Calculated properties

ReMn2GeC (#123) was studied in r2SCAN, where its average volume per atom equals 12.8 Å³/atom. ZrC2N4 (Pbcn) was studied in r²SCAN+rVV10, where its average volume per atom equals 9.5 Å³/atom. Zn3O2Te (P21) was studied in r²SCAN+rVV10, where its average volume per atom equals 16.1 Å³/atom. CaAuAs (#194) was studied in r²SCAN+rVV10, where its average volume per atom equals 22.0 Å³/atom. Within r²SCAN+rVV10, Nb2Te3 (#36) (NSP calculation) is found to have an average volume per atom of 25.2 Å³/atom. NaRh2NbO6 (#19) was studied in r2SCAN, where its average volume per atom equals 11.3 Å³/atom. In the lab, ZnO (P63mc) shows a volume of 11.90 Å³/atom (293 K, diffraction). Within r2SCAN, zinc monoxide (ZnO) (#65) is found to have an average volume per atom of 10.6 Å³/atom. Hf3P4 (#220) was studied in r2SCAN, where its average volume per atom equals 17.1 Å³/atom. Within r2SCAN, Pd2Te (#189) is found to have an average volume per atom of 18.5 Å³/atom. Within HSE06, Mg2MnWN4 (P63/mmc) is found to have an average volume per atom of 9.3 Å³/atom. When SiO2 (Cmc21) is measured, the volume is 16.90 Å³/atom (150 K, diffraction). silicon(IV) oxide (SiO2) (#36) was studied in r²SCAN+rVV10, where its average volume per atom equals 16.6 Å³/atom. Zn2AsN3 (#36) was studied in r2SCAN, where its average volume per atom equals 11.5 Å³/atom. Within r2SCAN, CsAgF6 (#132) is found to have an average volume per atom of 19.9 Å³/atom. Within r2SCAN, GdAsO3 (#194) is found to have an average volume per atom of 14.2 Å³/atom. Within r²SCAN+rVV10, Zn3CoTe5 (#143) is found to have an average volume per atom of 26.4 Å³/atom. Within r²SCAN+rVV10, YSn2TaN4 (#1) is found to have an average volume per atom of 17.4 Å³/atom.